Calculated properties

Nb2TaRu3 in P4/mmm was studied in PBEsol, where its bulk modulus B_0 equals 254 GPa.

LiBaAs in P63/mmc was studied in LDA, where its bulk modulus B_0 equals 42 GPa.

Ni3Pb2S2 in R-3m was studied in PBEsol, where its bulk modulus B_0 equals 73 GPa.

cubic Laves phase LuAl2 in Fd-3m was studied in PET-OMAD-S (machine-learned potential), where its bulk modulus B_0 equals 85 GPa.

GaAlN₂ in No. 166 was studied in PBEsol, where its bulk modulus B_0 equals 249 GPa.

Within PET-OMat-S (machine-learned potential), ZrVWC2 in R3m is found to have a bulk modulus B_0 of 220 GPa.

In the lab, CoAl (Pm-3m) shows a bulk modulus of 162 GPa (CsCl type). β-cobalt aluminide was studied in PBE, where its bulk modulus B_0 equals 179 GPa.

Mo₂Ta in No. 139 (lattice parameters set to WMo₂ values) was studied in PBEsol, where its bulk modulus B_0 equals 300 GPa.

VTiC₂ in No. 123 was studied in PET-OMat-S (machine-learned potential), where its bulk modulus B_0 equals 280 GPa.

When ZrN (Fm-3m) is measured, the bulk modulus is 249 GPa (cubic rocksalt). cubic zirconium nitride was studied in PBEsol, where its bulk modulus B_0 equals 270 GPa.

Al₃PAs₂ in No. 156 was studied in PET-OMat-S+D3(BJ) (machine-learned potential), where its bulk modulus B_0 equals 78 GPa.

Measurements on unstrained AlAs (zincblende, F-43m) find a bulk modulus of 77 GPa. Within PBEsol, aluminum arsenide (AlAs) ((110) plane strained biaxially by -2.4%) is found to have a bulk modulus B_0 of 81 GPa.

Within PBEsol, Sn₄Ni₄Zr₃Hf in No. 215 is found to have a bulk modulus B_0 of 136 GPa.

half-Heusler niobium iron antimonide was studied in PBEsol, where its bulk modulus B_0 equals 184 GPa.

When RuAl (Pm-3m) is measured, the bulk modulus is 208 GPa. Within PBEsol, B2 ruthenium aluminide is found to have a bulk modulus B_0 of 220 GPa.

Within PET-OMAD-S (machine-learned potential), LiPtIn2 in Fm-3m is found to have a bulk modulus B_0 of 94 GPa.

PtSb in No. 194 (lattice parameters set to NiSb values) was studied in r2SCAN, where its bulk modulus B_0 equals 347 GPa.

When TiO2 (I41/amd) is measured, the bulk modulus is 183 GPa (anatase). Within PBEsol, anatase (titanium dioxide) is found to have a bulk modulus B_0 of 190 GPa.

Co₂RuTa in No. 123 was studied in PET-OMAD-S (machine-learned potential), where its bulk modulus B_0 equals 253 GPa.

Within PBEsol, BiMgTl in No. 129 is found to have a bulk modulus B_0 of 32 GPa.

AgMo₃ in No. 221 was studied in LDA, where its bulk modulus B_0 equals 260 GPa.

Experiment gives Y (P63/mmc) a bulk modulus of 40 GPa (hcp, equation of state fit). hcp yttrium was studied in PBEsol, where its bulk modulus B_0 equals 42 GPa.

Experimentally, LaH2 (Fm-3m) has a bulk modulus of 66.7 GPa (at room temperature, by high-pressure x-ray diffraction). fluorite-type LaH2 in Fm-3m was studied in PET-OMat-S (machine-learned potential), where its bulk modulus B_0 equals 62 GPa.

In the lab, InTaO4 (P2/c) shows a bulk modulus of 179 GPa (wolframite). Within PBEsol, wolframite indium tantalate is found to have a bulk modulus B_0 of 181 GPa.

Within LDA, CsCl-type rhodium aluminide is found to have a bulk modulus B_0 of 226 GPa.

ScLiGe in P63mc was studied in PBEsol, where its bulk modulus B_0 equals 73 GPa.

When unstrained ZnS (sphalerite, F-43m) is measured, the bulk modulus is 77.1 GPa (298 K, adiabatic). Within PBEsol, cubic zinc sulfide ((001) plane strained biaxially by +1.6%) is found to have a bulk modulus B_0 of 76 GPa.

Within PBEsol, AlBAs2 in R3m is found to have a bulk modulus B_0 of 91 GPa.

Within LDA, CsCl-type RhMg in No. 221 is found to have a bulk modulus B_0 of 141 GPa.

Within PBEsol, InAlSb₂ in No. 115 is found to have a bulk modulus B_0 of 48 GPa.

Al₈OsRu₃ in No. 71 was studied in PBEsol, where its bulk modulus B_0 equals 185 GPa.

Measurements on CuCl (F-43m) find a bulk modulus of 39.3 GPa (sphalerite). Within PBEsol, γ-copper(I) chloride is found to have a bulk modulus B_0 of 62 GPa.